DFT results

Formula & Symmetry & System & Method & Remark & Cell volume per atom [Å³ per atom] & observed \\
\hline
In6PAs5 & Pm & - & PBE+D4 & - & 28.3 & - \\
wurtzite InN & P63mc & +1.5% biaxial strain in the (0001) plane & SevenNet-l3i5 (machine-learned potential) & - & 16.4 & unstrained InN (P63mc): volume = 15.39 Å³/atom (diffraction) \\
ordered Mg0.4Zn0.6O & R-3m & pressurized to 9 GPa & rigid-ion Morse (force field) & - & 8.8 & - \\
Ta2CP & P63/mmc & - & DFT (r2SCAN) & - & 13.5 & - \\
ScMoGa2 & Pmm2 & +2% biaxial strain in the (001) plane & SCAN & - & 17.3 & - \\
rock salt BaSe & - & pressurized to 1.5 GPa & vdW-DF2 & - & 37.9 & BaSe (Fm-3m) at ambient pressure: volume = 35.94 Å³/atom (diffraction) \\
HfZrSnO6 & P3m1 & - & PET-OMat-S (machine-learned potential) & - & 11.2 & - \\
Bi2O2Te & R-3m & - & PBE+D3(BJ) & - & 21.5 & - \\
CdZnSc4O8 & F-43m & - & vdW-DF-cx & - & 12.5 & - \\
PtNiGe2 & P21/m & +0.75% (001) biaxial strain & MACE-MPA-0 (machine-learned potential) & - & 15.5 & - \\
ordered Hf0.5Zr0.5O2 & Pc & -0.5% (001) biaxial strain & PET-MAD-S 1.6 (machine-learned potential) & - & 11.2 & - \\
InAl6Sb7 & R3m & - & DFT-PBE & - & 31.1 & - \\
SrZrAu2Ga2 & Imm2 & pressurized to 0.5 GPa & PET-OMat-S (machine-learned potential) & - & 21.7 & - \\
ordered Mg0.25Zn0.75O & P3m1 & pressurized to 3 GPa & rigid-ion Morse (force field) & - & 11.5 & - \\
Hf2GeSiO8 & I-4m2 & - & MACE-MPA-0 (machine-learned potential) & - & 11.4 & - \\
B2 TiRh & Pm-3m & - & DFT-PBEsol & - & 14.5 & TiRh (P4/mmm): volume = 14.95 Å³/atom (diffraction) \\
Ta4NbCr3C4 & Pm & - & DFT-PBEsol & - & 12.2 & - \\
TiMoRuCo & Pmmm & - & PET-OMat-S (machine-learned potential) & - & 14.0 & - \\
smithsonite (ZnCO3) & R-3c & - & DFT-PBEsol & - & 9.3 & volume = 9.39 Å³/atom (diffraction) \\
ordered Ta0.25Nb0.75Co2 & R3m & -1.5% (0001) biaxial strain & CHGNet 0.3.0 (machine-learned potential) & - & 12.6 & - \\
AlVGe2 & R3m & at 10 GPa & DFT (LDA) & - & 15.7 & - \\
CPb3 & P-4m2 & +3% (001) biaxial strain & DFT-PBE & - & 30.0 & - \\
Cs2NaFeF6 & Fm-3m & - & optB88-vdW & - & 16.6 & volume = 16.68 Å³/atom (diffraction) \\
GeGa2Te4 & I-4m2 & - & PET-OMAD-S (machine-learned potential) & - & 26.6 & - \\
CaVAsO6 & Cm & -0.5% biaxial strain in the (001) plane & DFT (r2SCAN) & - & 14.2 & - \\
Y2O3 & R-3c & -1.5% (0001) biaxial strain & DFT-PBEsol & - & 14.1 & unstrained Y2O3 (Ia-3): volume = 14.91 Å³/atom (diffraction) \\
niccolite (NiAs) & - & -1.6% (0001) biaxial strain & DFT-PBE & - & 14.3 & unstrained NiAs (P63/mmc): volume = 14.07 Å³/atom (diffraction) \\
SnMoTe4 & P-6m2 & - & DFT (LDA) & - & 26.1 & - \\
CdMnS2 & Cm & uniaxial strain ∥ [010]: -0.8% & PET-OMat-S (machine-learned potential) & - & 24.1 & - \\
B4N3P & P-6m2 & - & GFN1-xTB (tight binding) & doubtful: it relaxed to a cell whose proportions differ from the given one's by over 8% & 10.5 & - \\
Ag2I3 & R-3c & pressurized to 4 GPa & DFT-PBE & - & 29.5 & - \\
β-Si3N4 & - & uniaxial strain ∥ [11-20]: +1% & DFT-PBE & - & 10.7 & unstrained Si3N4 (P63/m): volume = 10.39 Å³/atom (150 K, diffraction) \\